DFT results

| Compound | Symmetry | Functional | Result | observed |
|---|---|---|---|---|
| Ru6Al5Si | Cmmm, #65 | r2SCAN meta-GGA | Si-site Vzz -0.24 ×10²¹ V/m²; silicon electric field gradient (EFG) asymmetry parameter 0.70 | - |
| RhIrGe2 | P21/m | r2SCAN meta-GGA | absorptive part ε2 of the interband dielectric function averaged from 800 to 2500 nm 12 | - |
| CaAgGa2 | Pnma, #62 | r2SCAN meta-GGA | absorptive part ε2 of the interband dielectric function averaged from 800 to 2500 nm 22 | - |
| ZrCuSiAs-type LaZnAsO | P4/nmm | r²SCAN shifted to the HSE06 gap | static refractive index n(0) 2.94; electronic dielectric constant 8.64; refractive index n (λ = 589 nm) 3.27; long-wavelength birefringence 0.182; optical anisotropy Δn (589 nm) 0.303; lowest photon energy with direct absorption coefficient α_dir ≥ 1 μm⁻¹ 2.53 eV | - |
| CaLaAl2 | Amm2 | r2SCAN meta-GGA | density of electronic states at εF 0.85 per eV per atom | - |
| AcFe2PaO8 | I-4m2 | HSE06 hybrid DFT | calculated bandgap 1.9 eV | - |
| BaAg2SnF8 | P2/m | r2SCAN meta-GGA | volume 16 Å³/atom | - |
| Ca2Mg5Si8O22(OH)2 | C2/m | r2SCAN meta-GGA | rate of change of the band gap with pressure 49.2 meV/GPa; calculated ∂Eg/∂(ln V) -3.96 eV; calculated hydrostatic deformation potential of the lowest direct gap (dE/d ln V) -4.24 eV; inverse volume compressibility 80.6 GPa | bulk modulus 85 GPa (tremolite, single crystal, static compression XRD) |
| La3Rh4Ga4 | C2/m, #12 | r2SCAN meta-GGA | free-carrier plasma energy without interband screening 2.98 eV; minimum Drude plasma frequency over polarization directions 2.91 eV; lowest volume plasmon energy Ep 12.64 eV; −Re(ε)/Im(ε) at a wavelength of 633 nm 0.15; αs (opaque sample) 41 %; visible light transmittance of a 10 nm film 29 % | - |
| wurtzite GaN | P6_3mc, #186 | GW (G0W0 from r²SCAN) | calculated bandgap 3.5 eV | band gap 3.42 eV (wurtzite) |
| SrLaTe2 | P-3m1, #164 | r²SCAN+rVV10 | calculated bandgap 0.0 eV | - |
| Tl3NbSe4 | I-43m, #217 | r²SCAN+rVV10 | average QTAIM atomic volume of Tl 30.2 Å³; average QTAIM atomic volume of Nb 15.6 Å³; average QTAIM atomic volume of Se 34.1 Å³ | - |
| KBaSeBr | P4/mmm, #123 | HSE06 hybrid DFT | calculated bandgap 3.2 eV | - |
| C3H5N2O4PZn | P2_1/c, #14 | r²SCAN+rVV10 | energy offset between the first and second valence bands 0.00 eV | - |
| CuInGaO4 | R3m, #160 | r²SCAN+U | Cu-site Vzz 28.9 ×10²¹ V/m²; copper electric field gradient (EFG) asymmetry parameter 0.00; absolute value of the nuclear quadrupole coupling constant of copper 154 MHz; highest zero-field quadrupole resonance frequency of the Cu nuclei 76.9 MHz; In-site Vzz 10.5 ×10²¹ V/m²; indium electric field gradient (EFG) asymmetry parameter 0.00 | - |
| Th4UO10 | R-3m, #166 | r²SCAN+U | calculated Eg^dir 1.38 eV; calculated SOC-corrected band gap 1.21 eV | - |
| Sc4HfCo5 | P4/mmm, #123 | r2SCAN meta-GGA | average QTAIM atomic volume of Sc 10.8 Å³; average QTAIM atomic volume of Hf 13.8 Å³; average QTAIM atomic volume of Co 19.7 Å³ | - |
| Pt3In2Sn | Cmcm, #63 | r2SCAN meta-GGA | formation enthalpy -0.6 eV/atom | - |
| AlTe | P-3m1 | HSE06 hybrid DFT | calculated bandgap 1.5 eV | - |
| Mg2CuAg | P4/mmm | r2SCAN meta-GGA | intraband plasma frequency 8.21 eV; vF,rms 12.6 ×10⁵ m/s; ρ0λ product 9.43 ×10⁻¹⁶ Ω m²; lowest free-carrier plasma energy 8.20 eV; max. plasma freq. 8.21 eV; electrical resistivity times electron mean free path (ρ·λ) for transport along the best axis 9.34 ×10⁻¹⁶ Ω m² | - |
| Ba21Si2O5 | Fd-3m | r2SCAN meta-GGA | formation enthalpy -1.1 eV/atom | - |
| CaY2Cu2Al7 | R-3m, #166 | r2SCAN meta-GGA | average net Bader charge per Ca atom 1.36 e; average net Bader charge per Y atom 1.40 e; average net Bader charge per Cu atom -1.73 e; average net Bader charge per Al atom -0.10 e | - |
| Pd5Cu2Au5 | C2/m, #12 | r2SCAN meta-GGA | free-carrier plasma energy without interband screening 5.65 eV; minimum Drude plasma frequency over polarization directions 5.29 eV; −Re(ε)/Im(ε) at a wavelength of 633 nm 0.51; αs (opaque sample) 34 %; visible light transmittance of a 10 nm film 28 %; spectral width of the hyperbolic regime 0.00 eV | - |
| La2Pt4Sn3Ge | P-4m2, #115 | r2SCAN meta-GGA | density 11.2 g/cm³ | - |
| C14H9CuNO5 | P21 | HSE06 hybrid DFT | maximum absolute local magnetic moment on Cu (atomic-sphere integration) 0.76 μB | - |
| Mn6O11F | P1, #1 | r²SCAN+U shifted to the HSE06 gap | calculated absorption onset energy minus bandgap 0.35 eV; lowest photon energy with direct absorption coefficient α_dir ≥ 10 μm⁻¹ 1.98 eV; absorption coefficient at 589 nm from direct transitions 29 per μm; η_max of an ideal 0.5 μm thick solar cell (direct transitions only) 20.4 % | - |
| C6H8Cl2CuN4 | P-1 | r²SCAN+rVV10 | bulk-to-shear modulus ratio 2.32; vl 3.71 km s⁻¹; transverse acoustic velocity 1.94 km s⁻¹; average sound speed v_avg 2.17 km s⁻¹; Debye temperature TD 297 K; minimal lattice thermal conductivity (k_min) 0.89 W/m-K | - |
| CsCaGaTe3 | Cmcm, #63 | r²SCAN+rVV10 | convex hull distance ΔE_hull 38 meV per atom; cohesive energy (E_coh) 3.46 eV/atom; density 4.67 g/cm³; SOC-corrected formation energy -1.195 eV/atom | - |
| Ta2ZnAl3 | P6_3/mmc, #194 | r2SCAN meta-GGA | resistivity × MFP, worst axis 21.2 ×10⁻¹⁶ Ω m² | - |
| TlAcFe2O6 | Imm2, #44 | r²SCAN+U | closest Fe–O contact distance 1.96 Å; closest Tl–O contact distance 2.19 Å; closest Ac–O contact distance 2.41 Å | - |
| FeSi | C2/m, #12 | r2SCAN meta-GGA | modulus of elasticity in shear 111 GPa; E-modulus 276 GPa; Poisson's ratio ν 0.25; density 6.31 g/cm³; inverse volume compressibility 177 GPa; universal anisotropy 1.2 | FeSi (P213): shear modulus 116.5 GPa (ultrasonic interferometry with synchrotron X-rays), Young's modulus 310 GPa, density 6.1 g/cm³; FeSi (bcc-type cubic): bulk modulus 225 GPa (300 K) |
| Ni21B6Sb2 | Fm-3m, #225 | r2SCAN meta-GGA | density of electronic states at εF 0.61 per eV per atom | - |